[r²SCAN+rVV10] Mg2(CH2O2N)(BO3) (space group C2, no. 5): V/N = 13.0 Å^3/atom
[r²SCAN] V3Sc2LuGe3 (space group Immm, no. 71): shear modulus μ = 61 GPa, Young's modulus = 150 GPa
[HSE] Tc2SrBaO6 (space group P4/mmm, no. 123): computed direct gap E_g^dir = 2.86 eV, density ρ = 6.79 g/cm³, decomposition energy (negative if stable) = 6 meV per atom
[r²SCAN with spin-orbit coupling in second variation] Mn4Tl3As4 (space group I4/mmm): orbital contribution μ_L to the moment of the most magnetic atom in r²SCAN = 0.018 μB
[r²SCAN+rVV10] CaAl2TaS6 (space group P-1): enthalpy of formation = -1.45 eV/atom
[r²SCAN] RuGe2 (space group C2/m, no. 12), (2 0 -1) surface plane: electron work function = 4.86 eV
[r²SCAN+U] NiBO2 (space group I-42d): maximum on-site magnetic moment = 0.93 μB, magnetization = 0.37 T, energy of the lowest non-ferromagnetic order relative to the ferromagnetic state = 3 meV per magnetic atom
[r²SCAN] FeYC (space group P4_2/mmc, no. 131), (1 0 3) surface plane: electron work function = 3.30 eV
[GGA-PBEsol] Bi2Sn2SrAs4 (space group P-3m1, no. 164): density ρ = 7.07 g/cm³, decomposition energy (negative if stable) = 19 meV per atom, D(E_F) = 0.08 per eV per atom
[r²SCAN+U] SrBiCoSbO6 (space group Pc): energy of the lowest non-ferromagnetic order relative to the ferromagnetic state = -7 meV per magnetic atom
[GGA-PBEsol] Nb4Mn6NiBe (space group P-3m1), (01-13) surface, no spin: electron work function = 4.38 eV
[r²SCAN+U] NiGeWO6 (space group P3c1, no. 158): V/N = 11.4 Å^3/atom
[r²SCAN+U] NiLaO2 (space group C2/m, no. 12): density ρ = 5.26 g/cm³
[r²SCAN+rVV10] RuSb (space group Pnma), no spin: density ρ = 10.11 g/cm³, cohesion energy = 4.90 eV/atom, D(E_F) = 0.931 per eV per atom
[r²SCAN] FeSbTe (space group P2_1/c, no. 14): computed direct gap E_g^dir = 0.71 eV
[r²SCAN+U+rVV10] V2O5 (space group C2/m): computed direct gap E_g^dir = 2.78 eV [observed: V2O5 (Pmmn): smallest direct gap = 2.3 eV (powder, diffuse reflectance)]